crystal; symmetry; system; method; remark; result; measured
YCl3 (yttrium chloride); -; atomically thin sheet; GGA-PBE; without LO-TO splitting; highest optical phonon frequency at Γ 299 1/cm; -
rutile MnF2; P42/mnm; +1.2% biaxial strain in the (001) plane; MACE-MPA-0 (machine-learned potential); not the ground state; "E(ε) − E(0) 1.293 meV atom⁻¹; half-trace of the in-plane stress tensor (compression negative) 1.241 GPa"; -
GeBiSbTe4; -; atomically thin sheet, +3% uniaxial strain along a shortest lattice vector, other dimensions held; GGA-PBEsol; -; "mean nearest-neighbor separation 2.959 Å; vertical distance between the top and bottom atoms 10.90 Å; shortest Te–X distance (X in the first shell) 2.796 Å; largest Te–ligand distance in the first coordination shell 3.230 Å"; -
monoclinic ordered BiTa0.5Nb0.5O4; #6; -3% uniaxial strain along [100]; GGA-PBEsol; -; "largest Ta–ligand distance in the first coordination shell 2.095 Å; ⟨ε⊥⟩ 0.345 %"; -
TaCuS2; P63mc; +3% biaxial strain in the (0001) plane; PET-OMAD-S (machine-learned potential); -; "E(ε) − E(0) 17.43 meV atom⁻¹; half-trace of the in-plane stress tensor (compression negative) 5.851 GPa"; -
trigonal ordered WSe1.5Te0.5; #164; P-3m1 order with 24% unlike pairs; PBE+D3(BJ); -; "D_calc 9.695 g/cm^3; mean nearest-neighbor separation 2.571 Å; a-axis length 3.333 Å; cell length c 26.07 Å"; -
WNI; -; sheet; LDA; doubtful; work function 5.30 eV; -
pyrophanite (MnTiO3); R-3; -; rigid-ion Morse (force field); not the ground state; volume 11.2 Å^3/atom; volume 10.89 Å³/atom (diffraction)
tetragonal GeWO5; #107; -; LDA; -; formation enthalpy -1.93 eV per atom; -
orthorhombic TiMoCo; #46; +2.4% biaxial strain in the (100) plane, other dimensions held; EAM (force field); -; "E(ε) − E(0) 21.43 meV atom⁻¹; half-trace of the in-plane stress tensor (compression negative) 9.175 GPa"; -
monoclinic hafnium oxide; -; -0.75% biaxial strain in the (001) plane; MACE-MPA-0 (machine-learned potential); -; volume 11.7 Å^3/atom; unstrained HfO2 (P21/c): volume 11.53 Å³/atom (diffraction)
Co2AgCu; P2/m; +0.75% biaxial strain in the (001) plane; GGA-PBEsol; -; "N(E) within ~0.2 eV of EF 1.073 states/eV per atom; mean Fermi speed 2.908 10⁵ m/s; electron spin polarization in an energy window around EF -70.08 %; highest spin magnetic moment among all atomic sites 1.682 μB; E(ε) − E(0) 1.534 meV atom⁻¹; half-trace of the in-plane stress tensor (compression negative) 2.735 GPa"; -
tetragonal Ba2FeTeO6; #123; P4/mmm order with 33% unlike pairs; BLYP+U; -; magnetization M 0.47 μB per atom; -
3R beta-CuCNS; #160; -; PBEsol+U; -; theoretical VBM–CBM gap 2.47 eV; optical gap 3.6 eV (β, p-type, absorption edge at 345 nm, diffuse reflectance)
rhombohedral MgCd3Zn3Se7; #160; -; GGA-PBEsol; -; "a-axis length 4.134 Å; cell length c 71.57 Å; D_calc 5.223 g/cm^3; mean nearest-neighbor separation 2.498 Å"; -
delta-gallium oxide; -; at 10 GPa; LDA; -; theoretical lowest direct bandgap 2.664 eV; Ga2O3 (β, monoclinic, C2/m) at ambient pressure: smallest direct gap 4.76 eV
hexagonal ordered Ge0.5Si0.5C; #187; -0.5% uniaxial strain along [0001]; PBEsol+D3(BJ)-ATM; without LO-TO splitting; highest optical phonon frequency at Γ 938 1/cm; -
trigonal ordered In0.5Ga0.5N; #156; at 8 GPa; GFN1-xTB (tight binding); -; lowest optical-branch frequency at the BZ center (negative for an imaginary mode) 73.50 1/cm; -
rhombohedral TiSiC2; #160; -; GGA-PBEsol; -; "lowest optical-branch frequency at the BZ center (negative for an imaginary mode) 164.7 1/cm; average ε∞ 13.29; static refractive index n(0) averaged over directions 3.645"; -
trigonal In3Al2BN6; #157; +1% uniaxial strain along [0001]; GLLB-SC; -; theoretical lowest direct bandgap 1.594 eV; -
rhombohedral Ag (silver); #166; at 2 GPa; MACE-MPA-0 (machine-learned potential); -; volume 17.6 Å^3/atom; Ag (Fm-3m) at ambient pressure: volume 17.06 Å³/atom (diffraction)
rhombohedral Al2O3 (alumina); #160; +1.5% uniaxial strain along [11-20], other dimensions held; HSE06@PBE; -; theoretical VBM–CBM gap 5.59 eV; unstrained Al2O3 (R-3c): band gap 8.8 eV
monoclinic GeHf5N8; #6; -; HSE06@PBE; -; theoretical VBM–CBM gap 2.42 eV; -
hexagonal Na6NBi; #187; -; GGA-PBEsol; without LO-TO splitting; highest optical phonon frequency at Γ 285 1/cm; -
hexagonal MnTe (manganese telluride); #194; -2% uniaxial strain along [11-20]; GGA-PBEsol; not the ground state; "D_calc 7.340 g/cm^3; ⟨ε⊥⟩ 0.537 %"; unstrained MnTe (hexagonal, P63/mmc): density 6 g/cm³ (298 K)
tetragonal CuScF2Cl2; #99; -; SevenNet-l3i5 (machine-learned potential); doubtful: it includes the strain energy of another functional's geometry; formation enthalpy -2.20 eV per atom; -
BaSrZrHfO6; F-43m; -; LDA; doubtful: it includes the strain energy of another functional's geometry; formation enthalpy -3.74 eV per atom; -
monoclinic ordered Hf0.5Zr0.5GeO4; #12; +1.5% uniaxial strain along [010]; GGA-PBE; -; electron effective mass 0.33 mₑ; -
orthorhombic TiZr2TaSi4; #25; -; vdW-DF-cx; -; N(E) within ~0.2 eV of EF 0.537 states/eV per atom; -
CoCuSn2; P-3m1; -2.4% biaxial strain in the (11-20) plane; GGA-PBE; -; volume 18.1 Å^3/atom; -
BiTeCl (bismuth tellurochloride); -; atomically thin sheet; GGA-PBE; doubtful; electron affinity 3.95 eV; -
cubic W4GaSe8; #216; -; PET-MAD-S 1.6 (machine-learned potential); -; lowest optical-branch frequency at the BZ center (negative for an imaginary mode) 79.91 1/cm; -